Simulation summary

Au$_{3}$Ag in #59 was studied in GGA-PBE, where its mean atomic volume equals 18.3 A^3/atom.

Within PBE+D3(BJ), SnGeAs$_{2}$ in #156 is found to have a calculated bandgap energy of 0.00 eV.

Within HSE06@PBE, Ga4As3P in Cm is found to have a calculated bandgap energy of 1.50 eV. As measured, Ga4As3P (alloy, F-43m) has a band gap of 1.72 eV (film, photoluminescence).

HfSnS$_{2}$Se$_{2}$ in #8 ((001)-plane biaxial strain: +2.4%, cell clamped out of plane) was studied in GGA-PBEsol, where its strain-induced change in total energy equals 7.017 meV/atom and its half-trace of the in-plane stress tensor (compression negative) equals 1.921 GPa.